Simulation summary

Compound & Space group & Case & experimental value & Method & Remark & Result \\
\hline
Ba3GeS5 & Pnma & on the r2SCAN+rVV10 structure & band gap 3.0 eV (orthorhombic, single crystal) & HSE06 with spin-orbit coupling & - & calculated smallest direct gap 3.27 eV \\
K3Nb2AsSe11 & Cc & - & - & SCAN & - & heat of formation -0.84 eV per atom \\
UB2 & P6/mmm & - & - & BEEF-vdW & - & magnetization M 0.00 Bohr magnetons per atom \\
monoclinic ZnWO$_4$ & - & on the r2SCAN structure & - & B3LYP & - & calculated smallest direct gap 4.74 eV \\
MnNi & P4/mmm & - & - & rev-vdW-DF2 & in its own antiferromagnetic order & magnetization M 0.00 Bohr magnetons per atom \\
BaMn$_2$P$_2$ & No. 139 & - & ordered moment 4.2 μB (ThCr2Si2-type tetragonal, powder, for Mn, neutron diffraction) & PBE+D3 & - & spin magnetic moment of Mn 1.44 Bohr magnetons \\
Mg$_3$Sb$_2$ & No. 164 & - & formation enthalpy -68.1 kcal/mol & PET-OMATPES (a learned potential that was trained on r2SCAN), at its own relaxed structure and not DFT's & - & heat of formation -0.48 eV per atom \\
CsBi$_4$Te$_6$ & No. 12 & - & volume 36.49 Å³/atom (293 K, diffraction) & revTPSS & - & V/N 37.2 Å³/atom \\
2H-WSe$_2$ & - & - & - & r2SCAN+rVV10, harmonic & - & ω$_{max}$(Γ) with LO-TO splitting 310 cm^-1 \\
Ba3ThSe7 & Imm2 & on the r2SCAN+rVV10 structure & - & G₀W₀@r2SCAN, plus r2SCAN's shift by spin-orbit coupling & - & calculated smallest direct gap 2.27 eV \\
skutterudite CeFe₄P₁₂ & - & with r2SCAN cell and atomic positions & band gap 0.13 eV (filled skutterudite, single crystal, fit to activated behaviour) & LC-ωPBE & - & calculated smallest direct gap 5.80 eV \\
Ag2Nb(S2)(P2S6) & Pnma & - & a = 12.219, b = 26.372, c = 6.752 Å (diffraction, on the paper's own axes) & BEEF-vdW & - & a-axis length 12.623 Å; cell parameter along the b axis 27.027 Å; unit-cell edge length c 6.918 Å \\
kamiokite (Fe$_2$Mo$_3$O$_8$) & - & - & volume 11.16 Å³/atom (diffraction) & RPBE & - & V/N 11.5 Å³/atom \\
rock-salt SnTe & Fm-3m & on the r2SCAN structure & band gap 0.2 eV & G₀W₀@r2SCAN & - & calculated band-gap energy 0.27 eV \\
1:2 ordered perovskite Ba$_3$MgTa$_2$O$_9$ & - & on the r2SCAN structure & - & r2SCANh & - & calculated band-gap energy 4.71 eV \\
anatase TiO2 & I41/amd & - & a = 3.78, c = 9.51 Å (anatase, single crystal) & PBE+D3 & - & a-axis length 3.788 Å; unit-cell edge length c 9.569 Å \\